First-principles data

Formula & Space group & Functional & Shear modulus [GPa] & Young's modulus [GPa] & Poisson ratio & Density [g/cm³] & Hydrostatic bulk modulus [GPa] & Universal anisotropy index & experiment \\
\hline
ZnPdO$_3$ & No. 148 & r2SCAN meta-GGA & 51.0 & 140 & 0.37 & 6.89 & 181 & 1.9 & - \\
EuV$_2$Al$_{20}$ & No. 227 & r2SCAN meta-GGA & 68.8 & 167 & 0.21 & 3.51 & 97.5 & 0.05 & - \\
Ca$_3$AlSb$_3$ & No. 62 & r²SCAN+rVV10 & 27.7 & 68.4 & 0.23 & 4.15 & 42.5 & 0.09 & shear modulus = 24.6 GPa (speed of sound), density = 4.14 g/cm³ (orthorhombic, calculated from X-ray cell), bulk modulus = 39.1 GPa (polycrystal, 300 K, ultrasonic sound velocities) \\
Sr$_2$Ag$_2$NiO$_2$Se$_2$ & No. 139 & r2SCAN meta-GGA & 41.0 & 104 & 0.27 & 6.52 & 71.2 & 0.45 & - \\
Ni$_4$Ir & No. 87 & r2SCAN meta-GGA & 106 & 276 & 0.31 & 12.4 & 239 & 0.82 & - \\
HfZr$_2$N$_3$ & No. 71 & r2SCAN meta-GGA & 162 & 405 & 0.25 & 9.37 & 269 & 0.39 & - \\
CaRu$_2$Zn$_2$B & No. 123 & r2SCAN meta-GGA & 53.0 & 139 & 0.31 & 6.73 & 118 & 1.5 & - \\
Hf$_4$BiAsP$_2$ & No. 187 & r2SCAN meta-GGA & 77.6 & 195 & 0.25 & 11 & 132 & 0.61 & - \\
ordered MgIn$_{0.5}$Al$_{0.5}$ & No. 123 & r2SCAN meta-GGA & 26.9 & 69.0 & 0.28 & 3.80 & 53.2 & 0.13 & - \\
SrCuScS$_3$ & No. 63 & r2SCAN meta-GGA & 34.1 & 87.4 & 0.28 & 4.03 & 66.3 & 2.1 & - \\
NiPtTeO$_6$ & No. 102 & r²SCAN+U & 81.0 & 216 & 0.33 & 8.13 & 210 & 6.1 & - \\
La7Mg & Fm-3m & r2SCAN meta-GGA & 17.4 & 42.7 & 0.23 & 5.91 & 26.0 & 1.9 & - \\
ZrAl$_2$Si & No. 139 & r2SCAN meta-GGA & 77.9 & 192 & 0.23 & 4.32 & 117 & 0.75 & - \\
Sr$_2$LaPt & No. 129 & r2SCAN meta-GGA & 13.7 & 34.7 & 0.27 & 5.09 & 23.9 & 0.28 & - \\
Tb3Tl5 & Cmcm & r2SCAN meta-GGA & 24.6 & 65.1 & 0.32 & 11.7 & 61.7 & 0.26 & - \\
Y$_3$Ag$_2$Zn$_4$ & No. 12 & r2SCAN meta-GGA & 30.3 & 80.0 & 0.32 & 6.63 & 68.8 & 0.38 & - \\